Computed values

crystal	space group	system	observed	functional	cell volume per atom [Å³/atom]
GeNiPtSi	No. 26	+1% uniaxial strain along [001]	-	DFT (PBEsol)	14.1
MnMoO4	No. 65	+0.5% biaxial strain in the (010) plane	unstrained MnMoO4 (C2/m): volume 14.23 Å³/atom (diffraction)	PET-OMat-S (machine-learned potential)	11.6